Simulation summary

Compound, Symmetry, System, measured, Functional, Remark, Result
CdSiN2, "P3m1, trigonal", under an applied pressure of 3 GPa, -, SevenNet-0 (machine-learned potential), -, average volume per atom 12.1 Å³ per atom
Ta4MoC5, R-3m, -, -, SCAN, doubtful: it includes the strain energy of another functional's geometry, formation energy from the elements -0.46 eV/atom
Cr2Tl, I4/mmm, +1% uniaxial strain along [001], -, PBE, -, frequency of the lowest Γ-point optical mode (negative values denote imaginary frequencies) 110.0 cm⁻¹
MgSc2V2Cd, Cmmm, +0.8% biaxial strain in the (001) plane, -, PBEsol, -, average volume per atom 18.7 Å³ per atom
NbTaS5, "I4mm, tetragonal", -, -, SevenNet-0 (machine-learned potential), without LO-TO splitting, highest-frequency Γ mode without LO–TO splitting 514 cm⁻¹
TiWO4, "Pmn2_1, orthorhombic", under an applied pressure of 4 GPa, -, LAK, -, theoretical band gap 0.00 eV
Sn2CdMgO6, "R3, rhombohedral", +2% biaxial strain parallel to (0001), -, PBE, -, average electron effective mass 0.20 m₀
InScN2, "R-3m, rhombohedral", under an applied pressure of 4 GPa, -, PET-MAD-S 1.6+D3(BJ) (machine-learned potential), -, average volume per atom 11.5 Å³ per atom
VNb2GeSi5, I4mm, at 9 GPa, -, PET-OMat-S (machine-learned potential), -, average volume per atom 13.8 Å³ per atom
Ge3C, "P3m1, trigonal", -, -, LDA, -, formation energy from the elements 0.56 eV/atom
RuTaO4, "Cmmm, orthorhombic", -, -, PBEsol, -, formation energy from the elements -2.00 eV/atom
ZrSi3C2Ge2, R3m, at 12 GPa, -, GFN1-xTB (tight binding), -, N(E) within ~0.2 eV of EF 0.526 states/eV per atom
Au4Ru, "R-3m, rhombohedral", "(0001) biaxial strain, ε∥ = +1.5%, ε⊥ = 0", -, SevenNet-0 (machine-learned potential), -, E(ε) − E(0) 7.315 meV atom⁻¹; average in-plane stress (tensile positive) 4.274 GPa
FeCeSi, "P4/nmm, tetragonal", -, "a = 4.062, c = 6.752 Å (tetragonal, X-ray diffraction)", PBEsol, -, unit-cell parameter a 3.993 angstrom; unit-cell parameter c 6.568 angstrom; D_calc 7.106 g/cc; mean NN distance 2.500 angstrom
cubic strontium zirconium trioxide, "Pm-3m, cubic", -, SrZrO3 (Pnma): volume 13.79 Å³/atom (diffraction), PBEsol, -, average volume per atom 14.1 Å³ per atom
SrCoOSe, Cmcm, -, -, PBEsol, -, average volume per atom 17.5 Å³ per atom